Calculated properties

Crystal  Symmetry  System  Method  Remark  Result  expt.
AgAl<sub>2</sub>Cu<sub>3</sub>Ir<sub>2</sub>  R3m, rhombohedral  +1% biaxial strain in the (0001) plane  r2SCAN  -  lattice strain Δd/d<sub>0</sub> of the (0001) planes -0.566 %  -
Co<sub>2</sub>FeNi  P2/m, monoclinic  -  LDA  -  DOS near E<sub>F</sub> (about ±0.2 eV) 1.043 states/eV per atom; mean Fermi velocity ⟨v<sub>F</sub>⟩ 2.630 10⁵ m/s; spin polarisation in the vicinity of the Fermi level -28.32 %; largest atomic spin magnetic moment 2.361 μB  -
C<sub>2</sub>H<sub>4</sub>O<sub>2</sub>SSe  Pc, monoclinic  -3% uniaxial strain along [010]  DD-PBE0  -  calculated direct band gap 6.273 eV  -
Fe6SnSi  P4/mmm  -  v2-sregTM  -  magnetization M 1.5 Bohr magnetons per atom  -
NiAg3O6  Cmmm  on the lattice of NiCu3O6  HSE06  -  calculated band gap 0.0 eV  -
rosiaite (O<sub>6</sub>PbSb<sub>2</sub>)  -  +1.5% uniaxial strain along [1-100]  HSE06@PBE  -  calculated direct band gap 3.418 eV  -
Ba<sub>3</sub>HfMn<sub>2</sub>O<sub>9</sub>  P-3m1, trigonal  -  TASK  -  magnetization M 0.0 Bohr magnetons per atom  -
Xe  Fm-3m, cubic  -  LDA  -  m<sub>e</sub>* 0.33 m₀  -
Ca2In6Cd  P-3m1  -  MACE-MPA-0 (machine-learned potential)  -  G<sub>VRH</sub> 7.69 GPa; isotropic Young's modulus in the Voigt–Reuss–Hill (VRH) scheme 21.56 GPa; elastic stiffness constant C<sub>11</sub> 48.12 GPa; elastic stiffness constant C<sub>12</sub> 31.05 GPa; elastic stiffness constant C<sub>13</sub> 29.76 GPa; elastic stiffness constant C<sub>33</sub> 52.90 GPa  -
CuPd<sub>7</sub>  Fm-3m, cubic  -  EAM (force field)  without LO-TO splitting  highest phonon wavenumber at q = 0 (without LO–TO splitting) 224 cm-1  -
CS2  Cmce  +1.5% biaxial strain in the (010) plane  r2SCAN  -  calculated direct band gap 3.626 eV  -
AuCuPdSn  Ama2, orthorhombic  -  TM  doubtful: it includes the strain energy of another functional's geometry  enthalpy of formation -0.3 eV/atom  -
Hf<sub>3</sub>N<sub>4</sub>  Pnma, orthorhombic  -  HSEsol+SOC  -  calculated band gap 1.9 eV  Hf3N4 (I-43d): band gap = 1.8 eV (at an unstated temperature, by x-ray absorption and emission)
Ti3C  Cmcm  -  r2SCAN+rVV10  -  DOS near E<sub>F</sub> (about ±0.2 eV) 0.829 states/eV per atom  -
IrCoCu2Al6  P3m1  -  HSE06  -  DOS near E<sub>F</sub> (about ±0.2 eV) 0.188 states/eV per atom  -
CoFeNi<sub>8</sub>  Cmmm, orthorhombic  on the lattice of Rh8FeCo  r2SCAN  -  mean NN distance 2.645 Å; average nearest-neighbor distance at the 12-coordinate Ni site 2.666 Å  -